First-principles data

At the DFT (r2SCAN) level, the Hf4ScN5 (310) surface (I4/m) shows a surface energy γ of 1.67 J m⁻².

According to r2SCANh, VAlO4 (P3_121) has a volume per atom of 15.4 Å^3/atom.

According to DFT (r2SCAN), CsBaMnCrN4 (Pbcm) has a calculated density of 5.12 g/cm3, an energy relative to the most stable decomposition products of 2 meV atom⁻¹, a cohesive energy of 4.28 eV per atom and a DOS(EF) of 0.15 per eV per atom.

According to hybrid DFT (HSE06), CuLu2NaSe4 (R3m) has a calculated bandgap of 1.93 eV.

According to DFT (r2SCAN), NbAlBa2O6 (R-3m) has a magnetic moment per atom of 0.00 μB/atom.

At the DFT (r2SCAN) level, a neutral Al vacancy in Ni5PdAl2 (P4/mmm) (Al-rich) shows a defect formation energy of 3.50 eV.

At the r2SCAN+U level, Mo5O12 (Ia-3d) shows a bulk modulus of 46 GPa.

According to DFT (r2SCAN), palmierite-type Ba3Nb2O8 (R-3m) has a bulk modulus of 74 GPa.

According to G₀W₀@r2SCAN, AlGaZnSiN4 (Pc) (start: r²SCAN) has a min. Eg^dir (G0W0, r2SCAN start) of 5.28 eV and an energy of the minimum direct gap above Eg in r²SCAN-based G₀W₀ of 0.12 eV.

At the the study of a defect in DD-RSH-CAM (with r2SCAN's lattice and size correction) level, N on O's site in BiAlWO6 (P31c) shows a donor level below the CBM (DD-RSH-CAM) of 2.85 eV, a defect acceptor level above the VBM (DD-RSH-CAM) of 1.48 eV and a min(ET − EV, EC − ET) for the deepest defect level in DD-RSH-CAM of 1.48 eV.

According to DFT (r2SCAN), TaZrC2 (R-3m) has a magnetic moment per atom of 0.00 μB/atom.

At the DFT (r2SCAN) level, Sn26Pd27Ti25 (R3) shows a calculated density of 7.74 g/cm3, an energy relative to the most stable decomposition products of 39 meV atom⁻¹, a cohesive energy of 4.60 eV per atom and a DOS(EF) of 0.46 per eV per atom.

At the r2SCANh level, Zr15Li24N28 (P3) shows a volume per atom of 10.6 Å^3/atom.

At the r2SCAN+rVV10 level, ScZr5ZnSb (Immm) shows a modulus of rigidity (G) of 50 GPa and an elastic modulus of 128 GPa.

According to r2SCAN+D4, Ga2SbSe (P-3m1) has a calculated bandgap of 0.00 eV.

At the DFT (r2SCAN) level, the AlMg2Sr2LiN4 (101) surface (P2_1/m) shows a surface energy γ of 1.04 J m⁻².

At the hybrid DFT (HSE06) level, La2ZnSiN4 (I-4) shows an E_f of -0.97 eV per atom.

According to DFT (r2SCAN), TlZnRhSe3 (R3m) has a calculated density of 7.35 g/cm3, an energy relative to the most stable decomposition products of 36 meV atom⁻¹ and a cohesive energy of 3.35 eV per atom.

At the DFT (r2SCAN) level, a neutral N vacancy in Nb3MoN6 (Pmc21) (N-rich) shows a defect formation energy of 0.89 eV.

According to r2SCAN+U+rVV10, Cu5O6 (C2/m) has a volume per atom of 10.5 Å^3/atom.

According to a learned potential, on a structure that the potential relaxed and DFT didn't, Ti4Hf2Ga3N4 (P-6m2) has a V_MLIP (MLIP-relaxed geometry, not DFT-relaxed) of 13.14 Å^3/atom, a MLIP formation energy (MLIP-relaxed structure, no DFT relaxation) of -1.307 eV per atom and a MLIP energy above competing phases (MLIP-relaxed structure, no DFT relaxation) of 57 meV atom⁻¹.

At the hybrid DFT (HSE06) level, wulfenite (MoPbO4) shows a calculated Eg^dir of 3.77 eV and a calculated electronic band gap Eg with SOC included of 3.48 eV.

At the DFT-PBEsol level, Hf3Pb2B4 (P-6m2) shows a magnetic moment per atom of 0.00 μB/atom.

According to DFT (r2SCAN), Cd2OS (I-42d) has a magnetic moment per atom of 0.00 μB/atom.

According to DFT (r2SCAN), Pt24Mn7K (Pm-3m) has a calculated bandgap of 0.00 eV.

At the r2SCAN+rVV10 level, YBaO2 (P6_3/mmc) (remark: the magnetic order is undecided) shows a magnetic moment per atom of 0.15 μB/atom.

At the hybrid DFT (HSE06) level, GeAs (C2/m) shows a calculated Eg^dir of 1.83 eV and a calculated electronic band gap Eg with SOC included of 1.78 eV. Measurements on GeAs (monoclinic layered, C2/m) find a band gap of 0.8 eV (single crystal, 77 K, scanning tunnelling spectroscopy).

At the r2SCAN+D4 level, the (10-2) surface of LiBiO2(OH)2 (P21/c) shows a surface energy γ of 0.89 J m⁻².

According to DFT (r2SCAN), the VGaBe2N4 (102) surface (I-42m) has a surface energy γ of 2.06 J m⁻².

At the DFT (r2SCAN) level, the (312) surface of TiW7 (P4/mmm) shows a workfunction of 4.18 eV.

At the hybrid DFT (HSE06) level, CdAg2GeS4 (Pna2_1) shows a calculated Eg^dir of 2.01 eV. In experiments on it, the band gap is 2.32 eV (UV/vis/NIR diffuse reflectance).

According to DFT (r2SCAN), CuVMo2N4 (P-6m2) has a magnetic moment per atom of 0.00 μB/atom.